silver tetrachloroaurate (I4/mcm) by GGA-PBE → calculated smallest direct band-gap energy Eg,dir 1.01 eV
SrMg2Sb2 (P-3m1) by HSE06 hybrid DFT → calculated smallest direct band-gap energy Eg,dir 2.21 eV
HfAl4O8 (C2/m) by HSE06 hybrid DFT → calculated smallest direct band-gap energy Eg,dir 5.57 eV, D_calc 4.95 g/cc, decomposition energy (negative if stable) 58 meV/atom
InTlO2F2 (F222) by r2SCAN meta-GGA → calculated smallest direct band-gap energy Eg,dir 0.87 eV
AgNiF3 (R-3) by HSE06 hybrid DFT → calculated smallest direct band-gap energy Eg,dir 3.64 eV
Ti2CaO5 (Pmmn) by HSE06 hybrid DFT → calculated smallest direct band-gap energy Eg,dir 4.83 eV
lanthanum pentaphosphide (P21/m) by HSE06 hybrid DFT → calculated smallest direct band-gap energy Eg,dir 1.34 eV
BaCo2(PO4)2 (P-3) by r²SCAN+U → calculated smallest direct band-gap energy Eg,dir 4.07 eV
Mn2O(SO4) (I41/amd) by r²SCAN+U → calculated smallest direct band-gap energy Eg,dir 3.28 eV
Hg2CuTlO4 (I4/m) by HSE06 hybrid DFT → calculated smallest direct band-gap energy Eg,dir 2.16 eV
SnAg2Tl2Te4 (P2/c) by HSE06 hybrid DFT → calculated smallest direct band-gap energy Eg,dir 0.63 eV
Mo3Sn2O8 (R3m) by HSE06 hybrid DFT → calculated smallest direct band-gap energy Eg,dir 2.18 eV
Ga2HfTe4 (R-3m) by HSE06 hybrid DFT → calculated smallest direct band-gap energy Eg,dir 1.29 eV
cubic lithium cesium molybdate by HSE06 hybrid DFT → calculated smallest direct band-gap energy Eg,dir 6.12 eV; vs expt.: optical gap = 4.2 eV (single crystal, optical absorption edge)
Ba2GdUO6 (Fm-3m) by r²SCAN+U → calculated smallest direct band-gap energy Eg,dir 2.77 eV
cryolite (sodium aluminum fluoride) by r2SCAN meta-GGA → calculated smallest direct band-gap energy Eg,dir 8.05 eV
Ga5As3Te3 (Pmm2) by HSE06 hybrid DFT → calculated smallest direct band-gap energy Eg,dir 0.43 eV
MoTl2SiF6 (Fm-3m) by HSE06 hybrid DFT → calculated smallest direct band-gap energy Eg,dir 1.25 eV, D_calc 5.67 g/cc
InKCs4Te4 (I-4) by r²SCAN+rVV10 → calculated smallest direct band-gap energy Eg,dir 1.88 eV
Be2BrCl3 (Pmn21) by HSE06 hybrid DFT → calculated smallest direct band-gap energy Eg,dir 7.12 eV, D_calc 2.02 g/cc, decomposition energy (negative if stable) 13 meV/atom
BaTeF6 (R-3m) by HSE06 hybrid DFT → calculated smallest direct band-gap energy Eg,dir 5.22 eV
Sc2Na2As2O (I4/mmm) by HSE06 hybrid DFT → calculated smallest direct band-gap energy Eg,dir 0.09 eV
GaZnSbTe (P1) by HSE06 hybrid DFT → calculated smallest direct band-gap energy Eg,dir 1.34 eV
AlBi3O6 (R3) by HSE06 hybrid DFT → calculated smallest direct band-gap energy Eg,dir 3.25 eV